Computed values

Compound & Symmetry & System & Theory & Remark & Result & experiment \\
\hline
RuFeS$_4$ & P2/m & neutral Fe-on-Ru antisite defect (Fe$_\text{Ru}$), under +1.5% of biaxial strain in the (010) plane (on the ordered crystal's own axes), 24-atom cell & hybrid DFT (HSE06) & - & calculated largest energy gap near the Fermi level 1.899 eV; calculated gap between the highest occupied and lowest unoccupied levels 1.899 eV & - \\
Mg2Hf3O8 & P63mc & In substituting for Mg (4-fold site), 1 in 4 & HSEsol & - & calculated largest energy gap near the Fermi level 3.644 eV; calculated gap between the highest occupied and lowest unoccupied levels 0.000 eV & - \\
GeSnO$_4$ & Cmmm & Sb substitutional on Ge (Sb$_\text{Ge}$), 1 in 4 & r²SCAN+D3(BJ)-ATM & - & calculated largest energy gap near the Fermi level 1.228 eV; calculated gap between the highest occupied and lowest unoccupied levels 0.000 eV & - \\
MgZn$_4$O$_5$ & Cm & - & HSEsol & - & calculated largest energy gap near the Fermi level 2.725 eV; calculated gap between the highest occupied and lowest unoccupied levels 2.725 eV & Zn0.8Mg0.2O (alloy, wurtzite, P63mc): optical gap = 3.75 eV (film, 300 K, nominal composition, Mg fraction 0.1725 by EDX, Tauc plot of absorption) \\
Y$_3$Sc$_2$GaN$_6$ & P3m1 & neutral Y vacancy defect (Vac$_\text{Y}$) (site 3 of 3), 36-atom cell & DFT-LDA & doubtful: the moment doesn't fit the electron count, so bands are partly filled on this k-mesh & calculated largest energy gap near the Fermi level 0.839 eV; calculated gap between the highest occupied and lowest unoccupied levels 0.000 eV & - \\
KSn$_2$Cl$_5$ & Fmmm & - & DFT (r2SCAN) & - & calculated largest energy gap near the Fermi level 3.253 eV; calculated gap between the highest occupied and lowest unoccupied levels 3.253 eV & - \\
Mn3NiF8 & P2/m & neutral Ni-on-Mn antisite (site 2 of 2), 24-atom cell & hybrid DFT (HSE06) & - & calculated largest energy gap near the Fermi level 4.335 eV; calculated gap between the highest occupied and lowest unoccupied levels 4.335 eV; net spin magnetisation per cell 9 μB; max. atomic spin moment m$_s$ 4.645 μB & - \\
GaAlO$_3$ & Cm & Sn substitutional on Ga (Sn$_\text{Ga}$) (6-fold site), 16.7% Sn & DFT (PBE) & - & calculated largest energy gap near the Fermi level 2.529 eV; calculated gap between the highest occupied and lowest unoccupied levels 0.000 eV & GaAlO3 (alloy, R-3c): band gap = 6.45 eV (film, XPS energy-loss onset) \\
wurtzite AlN & - & Ge substitutional on Al (Ge$_\text{Al}$), 1 in 18 & DFT (PBEsol) & - & calculated largest energy gap near the Fermi level 3.268 eV; calculated gap between the highest occupied and lowest unoccupied levels 0.000 eV & undoped AlN (wurtzite, P63mc): band gap = 6.0 eV (300 K) \\
HfZrO$_4$ & P-4m2 & neutral Zr vacancy defect (Vac$_\text{Zr}$), 24-atom cell & HSE06@PBE & - & calculated largest energy gap near the Fermi level 3.455 eV; calculated gap between the highest occupied and lowest unoccupied levels 1.541 eV; net spin magnetisation per cell 4 μB; max. atomic spin moment m$_s$ 0.416 μB & - \\
ScAlO3 & R3c & neutral Sc-on-Al antisite, 40-atom cell & DFT (PBE) & - & calculated largest energy gap near the Fermi level 4.480 eV; calculated gap between the highest occupied and lowest unoccupied levels 4.480 eV & - \\
ScInN2 & Pmm2 & - & hybrid DFT (HSE06) & - & calculated largest energy gap near the Fermi level 2.446 eV; calculated gap between the highest occupied and lowest unoccupied levels 2.446 eV & - \\
half-Heusler TaRuSb & - & Mn substitutional on Ru (Mn$_\text{Ru}$), 1 in 8 & PBE0 & - & calculated largest energy gap near the Fermi level 0.460 eV; calculated gap between the highest occupied and lowest unoccupied levels 0.000 eV; net spin magnetisation per cell 1 μB; max. atomic spin moment m$_s$ 2.247 μB & - \\
WMoSe4 & P-3m1 & Nb substituting for W, 1 in 6 & PBE+D3(BJ) & - & calculated largest energy gap near the Fermi level 0.484 eV; calculated gap between the highest occupied and lowest unoccupied levels 0.000 eV & Mo0.5W0.5Se2 (monolayer, P63/mmc): optical gap = 1.63 eV (monolayer, 12 K, photoluminescence) \\
Mg$_3$ZnO$_4$ & R-3m & - & GLLB-SC & - & calculated largest energy gap near the Fermi level 5.912 eV; calculated gap between the highest occupied and lowest unoccupied levels 5.912 eV & - \\
rock-salt PbSe & - & - & LAK & - & calculated largest energy gap near the Fermi level 1.160 eV; calculated gap between the highest occupied and lowest unoccupied levels 1.160 eV & band gap = 0.27 eV (powder, diffuse reflectance) \\